DFT results

compound; space group; case; theory; remark; result; experimental value
MgCdS₂ (magnesium cadmium sulfide); P3m1, No. 156; uniaxially strained by +4.5% along [11-20]; PBE; -; mean transverse strain -1.636 %; -
W₂SiC; P4/mmm, No. 123; cell parameters taken from Ta₂SiC; PET-OMAD-S (machine-learned potential); -; "shear modulus (Hill average) 50.21 GPa; Young's modulus (Hill average) 138.6 GPa; elastic constant C11 253.7 GPa; elastic constant C12 211.7 GPa; elastic constant C13 111.2 GPa; elastic constant C33 354.4 GPa"; -
B2 PdCu; -; at 3 GPa; EAM (force field); -; volume 13.4 Å³ per atom; PdCu (Pm-3m) at ambient pressure: volume 13.34 Å³/atom (diffraction)
MgBi2TiO6; R-3; -; LDA; doubtful; electron effective mass 0.48 electron masses; -
Li2NbBiO6; R-3; +0.75% biaxial strain in the (0001) plane; PBE; -; volume 11.7 Å³ per atom; -
AuAg2Cu2In7; P2; at 6 GPa; PBEsol; -; volume 18.6 Å³ per atom; -
chalcopyrite AgGaS₂; -; -1% isotropic strain within the (001) plane; LDA; -; volume 20.4 Å³ per atom; unstrained AgGaS2 (I-42d): volume 21.15 Å³/atom (diffraction)
Sc₂O₃ (scandium oxide); R-3c, No. 167; uniaxially strained by -2% along [1-100]; LDA; -; computed smallest direct gap 4.236 eV; unstrained Sc2O3 (cubic, Ia-3): band gap 6.0 eV
fluorite-type CoSi2; Fm-3m; -; PBE; -; "density of states at the Fermi level 0.352 states/eV per atom; mean Fermi velocity 7.330 10⁵ m/s; shear modulus (Hill average) 64.42 GPa; Young's modulus (Hill average) 172.5 GPa; elastic constant C11 235.7 GPa; elastic constant C12 150.2 GPa"; Young's modulus 160 GPa, C11 225 GPa (single crystal, 298 K, ultrasonic), C12 138 GPa (single crystal, 298 K, ultrasonic)
cubic GaAs; -; -1.5% isotropic strain within the (001) plane; GW (G0W0 from PBEsol); -; computed band gap 1.38 eV; unstrained GaAs (cubic, F-43m): band gap 1.4 eV (298 K)
Mg₃ZnO₄ (magnesium zinc oxide); C2/m, No. 12; sheared by +6.75% between the [100] and [010] axes; PBEsol; -; "energy relative to the unstrained cell 12.26 meV/atom; shear stress 6.211 GPa"; -
SnGeS3Se; Ima2; +3% biaxial strain in the (001) plane, other dimensions held; r²SCAN; -; "mean distance to the nearest neighbour 2.498 Å; shortest distance from Se to its first shell of neighbours 2.606 Å; longest distance from Se to its first shell of neighbours 2.700 Å"; -